Calculated properties

| Formula | Symmetry | System | Functional | Remark | Result | experiment |
|---|---|---|---|---|---|---|
| NaLiCu2O4 | P-1 | - | DFT-PBE | doubtful | hole conductivity effective mass (directional harmonic mean) 2.948 m0 | - |
| GeSiO4 | P2/c | +1% biaxial strain in the (001) plane | DFT-PBE | - | longest Ge bond length in the first coordination shell 2.002 Å; out-of-plane strain ε⊥ for the (001) orientation -0.584 % | - |
| Ta2Ti2Si3Ge | Pm | on the lattice of W2Ti2Si3Ge | DFT-PBEsol | - | average nearest-neighbor distance 2.572 Å; average of the 12 shortest interatomic distances from the Ta site 2.795 Å | - |
| In5Bi3 | R3m | - | LAK | - | DOS within ~0.2 eV of EF 0.432 states/eV per atom | - |
| Al2AsBi | P3m1 | - | PBEsol+D3 | - | formation enthalpy -0.09 eV per atom | - |
| Fe7Pt8Mn | Cmmm | - | DFT-PBEsol | - | net spin moment 1.63 μ_B/atom | - |
| ScV2N2Cl | P-6m2 | - | TPSS | doubtful: it includes the strain energy of another functional's geometry | formation enthalpy -1.07 eV per atom | - |
| Ba2CuO2Cl | R-3m | biaxial ε∥ = -1%, (0001) plane | PET-OMat-S (machine-learned potential) | - | strain energy per atom 1.292 meV atom⁻¹; direction-averaged in-plane stress σip (positive for tension) -0.801 GPa | - |
| HfSnZr2O6S2 | Fmm2 | - | SevenNet-0 (machine-learned potential) | doubtful: it relaxed to a cell whose proportions differ from the given one's by over 8% | formation enthalpy -2.45 eV per atom | - |
| Ga2ScBN4 | Pm | - | DFT-PBEsol | doubtful | hole conductivity effective mass (directional harmonic mean) 3.167 m0 | - |
| strontium stannate | Pm-3m | at a pressure of 10 GPa | GW (G0W0 from PBE) | - | calculated Eg 3.88 eV | SrSnO3 (Pnma) at ambient pressure: band gap = 4.0 eV (approximate value) |
| bct tin | I4/mmm | - | PBE+D3 | - | cell volume per atom 27.8 A^3/atom | volume = 29.51 Å³/atom (diffraction) |
| In2AuCl3 | P-3m1 | - | DFT-r2SCAN | - | effective mass of electrons 0.32 m0 | - |
| Mo2WN3 | Cmc21 | at the lattice parameters of Mo2CrN3 | DFT-PBE | - | DOS within ~0.4 eV of EF 0.404 states/eV per atom | - |
| ordered Sn0.25Si0.75O2 | Cmmm | - | DFT-PBE | - | D_calc 5.027 g cm⁻³; average nearest-neighbor distance 1.821 Å; unit-cell edge length a 6.094 Å; cell parameter along the b axis 6.290 Å; lattice constant c 5.704 Å; average of the 6 shortest interatomic distances from the Sn site 2.025 Å | - |
| lead iron tantalate | Fm-3m | under uniaxial strain of +2% in the [111] direction | DFT-r2SCAN | not the ground state | cell volume per atom 12.9 A^3/atom | - |